Simulation summary

Compound	Symmetry	Theory	Compression modulus [GPa]	lab value
Pd5Ga3	Pbam	PBEsol	175	-
WC-type niobium nitride	-	PBEsol	338	NbN (hexagonal epsilon-NbN, P63/mmc): bulk modulus 373.3 GPa (ceramic, 300 K, ultrasonic interferometry)
Sr7Mn4GeSb4O24	P1	r2SCAN	135	-
Ti8Mo2Ir	C2/m	r2SCAN	152	-
Ba4Zn4N	I4/mmm	r2SCAN+rVV10	26	-
n = 2 Ruddlesden–Popper Sr3Ti2O7	-	r2SCAN	154	-
Li4Ni3Fe3W2O16	Cm	r2SCAN+U	130	-
orthorhombic calcium titanate	Pnma	r2SCAN	191	bulk modulus 180.6 GPa (X-ray diffraction in a diamond-anvil cell)
ZrCu2Al5	I4/mmm	r2SCAN	121	-
Chevrel-phase BiMo6Se8	-	r2SCAN	74	-
sodium monouranate	Pbam	r2SCAN	65	-
Li5GeP3	C2/c	r2SCAN	40	-
Cs6SeI4	R-3c	r2SCAN+rVV10	9	-
TiMnSn4	P6222	r2SCAN	67	-
CsNaSi2O5	Pna21	r2SCAN	38	-
Na6ScNb3Si6O24	P1	r2SCAN	102	-
KMg2Cd2As3	R-3m	r2SCAN	39	-
ScIn3Te6	R3	r2SCAN+rVV10	52	-
La2Ga3Sn3	Pmmm	r2SCAN	59	-
Ta2W4Mo	R-3m	r2SCAN	279	-
B2 ScMg	Pm-3m	r2SCAN	52	-
Na2Zn(PO4)(OH)	P21/c	r2SCAN	56	-
Ba4PtTi3O12	P3m1	r2SCAN	141	-
TaRh6In5	Cmmm	r2SCAN	178	-
InB3O6	Ibam	r2SCAN	162	-
LiH2SeI	P21	r2SCAN+D4	8	-
La5Bi4Se	Immm	r2SCAN+rVV10	56	-
Ti6PdGe	Pm-3	r2SCAN	137	-
NbMo5	Cmmm	r2SCAN	256	-
K3Ge(OH)S3·H2O	P-1	r2SCAN+rVV10	23	-
Dy4Te3S4	C2/m	r2SCAN+rVV10	59	-
Nb3Tc	P4/mmm	r2SCAN	214	-